Calculated properties

PBEsol run on W2MoC3 (P-6m2) (remark: without LO-TO splitting) finished: ω_max(Γ) = 733 cm-1
PBEsol run on NaCdSi (P4/nmm) finished: ρ0 × λ (∥ c) = 42.68 10⁻¹⁶ Ω m²
LDA run on RuIrSi2 (P4/mmm) (remark: doubtful: it includes the strain energy of another functional's geometry) finished: formation energy per atom = -0.52 eV/atom
LDA run on CrB-type nickel monoboride finished: V/N = 7.7 Å3/atom; vs measured: volume = 8.02 Å³/atom (diffraction)
PET-OMat-S (machine-learned potential) run on LiBGeO4 (I-4), +1.6% biaxial strain in the (001) plane finished: V/N = 10.5 Å3/atom; vs measured: unstrained LiBGeO4 (I-4): volume = 9.99 Å³/atom (diffraction)
PBEsol+D3(BJ) run on zinc-blende boron monophosphide, (001)-plane biaxial strain: -2.4% finished: calculated smallest direct gap = 3.287 eV; vs measured: BP (F-43m): smallest direct gap = 4.25 eV (film, photo- and electroreflectance)
PBEsol run on hexagonal lanthanum sesquioxide (P-3m1), P = 8 GPa finished: GH = 55.52 GPa, isotropic Young's modulus in the Voigt–Reuss–Hill (VRH) scheme = 148.8 GPa, stiffness matrix element C11 = 264.1 GPa, stiffness matrix element C12 = 166.2 GPa, stiffness matrix element C13 = 118.8 GPa
PBEsol run on InAlPSb (P3m1) finished: GH = 28.72 GPa, isotropic Young's modulus in the Voigt–Reuss–Hill (VRH) scheme = 74.08 GPa, stiffness matrix element C11 = 100.7 GPa, stiffness matrix element C12 = 41.90 GPa, stiffness matrix element C13 = 30.63 GPa, stiffness matrix element C33 = 121.6 GPa
GLLB-SC run on AlBN2 (P-4m2) finished: calculated smallest direct gap = 5.374 eV
PBEsol run on zinc-blende ZnS finished: bulk modulus B = 80 GPa; vs measured: bulk modulus = 77.1 GPa
r²SCAN run on rhombohedral sodium azide, initial space group R-3m finished: directionally averaged hole effective mass (harmonic mean) = 2.120 m₀
WC run on cuprite red copper oxide finished: calculated band gap = 0.57 eV; vs measured: band gap = 2.1 eV (298 K)
PBE run on InAlP2 (P-4m2), (100)-plane biaxial strain: +2.4% finished: conduction-band effective mass = 0.14 m₀
revPBE run on RbN2 (I4/mmm) finished: mean density of states in a window of roughly ±0.2 eV centred on EF = 0.664 states/eV per atom, mean magnitude of the group velocity on the Fermi surface = 3.296 10⁵ m/s
PBEsol run on YScGaN3 (P3m1) (remark: without LO-TO splitting) finished: ω_max(Γ) = 613 cm-1
LDA run on tetragonal titanium(II) hydride, strained +3.38% in shear between [001] and [110] finished: mean density of states in a window of roughly ±0.2 eV centred on EF = 0.378 states/eV per atom, mean magnitude of the group velocity on the Fermi surface = 2.434 10⁵ m/s, intraband plasma frequency ωp (isotropic average) = 3.196 eV, direction-averaged ρλ = 14.70 10⁻¹⁶ Ω m², strain energy = 0.297 meV per atom, stress in shear = 0.771 GPa